Computed values

Task: estimate the PBEsol result for triclinic Cd2MgSe3TeZn [P1].
Answer: hole mass (harmonic mean over directions) 0.239 m_e, shear modulus (Hill average) 16.97 GPa, Young's modulus (Hill average) 45.73 GPa, highest zone-centre vibration of the computed cell 281.8 cm⁻¹, energy of mixing from MgCd2ZnTe4 and MgCd2ZnSe4 in the I-4 structure 8.601 meV/atom and Poisson's ratio (Hill average) 0.348

Q: What does BLYP+D3(BJ) give for rhombohedral As2BeSn(11-20) [R3m] (6.0 Å thick)?
A: The computed band gap is 0.34 eV.

Task: estimate the PBE result for monoclinic Be3SSe2TeZn(010) [Cm] (7.6 Å thick).
Answer: electron affinity 4.08 eV

Task: estimate the MACE-MPA-0 (machine-learned potential) result for cubic CoNi3Sn2V2 [Pn-3m].
Answer: volume 13.8 Å³/atom

Q: What does PBE give for cubic MoTa3 [Fm-3m]?
A: The bulk modulus is 210 GPa.

Task: estimate the optB88-vdW result for the (100) surface of TiNiGe2 [Pmn21] (7.7 Å film) (remark: doubtful: it includes the strain energy of another functional's geometry).
Answer: surface energy 1.18 J/m2

Q: What does PET-OMat-S+D3(BJ) (machine-learned potential) give for Si replacing P (site 4 of 5) in monoclinic AlGa4P5 [Cm] (1 out of 15)?
A: The substitution energy is 2.27 eV.

Task: estimate the LDA result for Au replacing Cd (site 1 of 5) in monoclinic Cd5SSe5Zn [Cm] (Au doping level: 10%) (remark: doubtful).
Answer: net spin moment of the cell 0.015 μB and largest spin moment on one atom 0.003 μB

Q: What does PBE give for ferroelectric LiTaO3 [R3c]?
A: The computed widest gap near the Fermi level is 3.772 eV and the computed gap between filled and empty levels is 3.772 eV.
As measured, it has a band gap of 4.5 eV (UV absorption edge).

Q: What does r2SCAN give for a neutral Ru-on-Ir antisite defect (site 3 of 3) in orthorhombic Ir5Ru3 [Amm2] (supercell size: 32 atoms)?
A: The mean outward shift of the defect site's first shell of neighbours is -0.010 Å and the largest shift of a host atom is 0.013 Å.

Task: estimate the PBEsol result for trigonal Cs2F6GaLi [P-3m1].
Answer: mean electronic relative permittivity 2.291, long-wavelength refractive index (mean over directions) 1.514 and birefringence (extraordinary less ordinary index) -0.007

Task: estimate the PBEsol result for chalcopyrite CuInSe2(110) (4.1 Å thick).
Answer: electron affinity 4.02 eV
Measurements on CuInSe2 (I-42d) find an electron affinity of 4.58 eV.

Q: What does PBE+D3(BJ) give for tetragonal AlKTe2 [I4/mcm]?
A: The formation energy is -0.81 eV/atom.

Q: What does PBE give for rhombohedral C3Nb4(11-20) [R3m] (4.7 Å thick)?
A: The work function is 3.76 eV.

Task: estimate the PW91 result for monoclinic Al4AsP3(010) [Cm] (7.9 Å thick).
Answer: ionization potential 5.58 eV

Q: What does LAK give for tetragonal CuGaMgS4Zn [I-4] (remark: doubtful: it includes the strain energy of another functional's geometry)?
A: The energy of mixing from CuZn2GaS4 and CuMg2GaS4 in the I-42m structure is 0.996 meV/atom.

Task: estimate the PBE result for rhombohedral AgAl [R-3m].
Answer: lattice constant a 2.959 Å, lattice constant c 26.96 Å, density 6.571 g/cm³, mean distance to the nearest neighbour 2.758 Å and shortest distance between two atoms 2.758 Å
When AgAl (R-3m) is measured, a = 2.975, c = 26.884 Å (diffraction).

Q: What does PBE give for monoclinic GaK3P2(110) [C2/c] (14.6 Å thick)?
A: The mean distance to the nearest neighbour is 2.717 Å, the distance between the film's outermost nuclei is 11.76 Å and the shortest distance between two atoms is 2.164 Å.

Task: estimate the PBE+D3 result for triclinic GeO8SiSn2 [P1].
Answer: formation energy -1.60 eV/atom

Q: What does PBEsol give for a (010) film of Nb3Ru4Ta (roughly 12 angstroms thick, using the ordered phase's crystallographic axes, outermost niobium atoms replaced by tungsten)?
A: The mean distance to the nearest neighbour is 2.591 Å, the height between the outermost atoms is 10.89 Å and the distance from a replaced site to the nearest atom of the rest of the film is 2.479 Å.

Q: What does HSEsol give for a sheet of MoS2?
A: The ionization potential is 6.40 eV.

Q: What does PBEsol give for A-type Gd2O3?
A: The largest spin moment on one atom is 6.778 μB.

Task: estimate the PBE0@PBE result for the (010) surface of Ta2O5 [Cmmm] (13.1 Å film).
Answer: ionization potential 7.24 eV

Q: What does PBEsol+D3 give for orthorhombic AlAs4Ga4P(100) [Imm2] (6.0 Å thick) (remark: doubtful: it includes the strain energy of another functional's geometry)?
A: The surface energy is 1.00 J/m2.